DFT results

PET-OMat-S (machine-learned potential) run on WBi2O6 in Aea2, no. 41 finished: atomic volume = 14 Å^3/atom [experiment: WBi2O6 (Pca21): volume 13.55 Å³/atom (diffraction)]
HSE run on In2Mg3AgLa in P-4m2, no. 115 finished: atomic volume = 25 Å^3/atom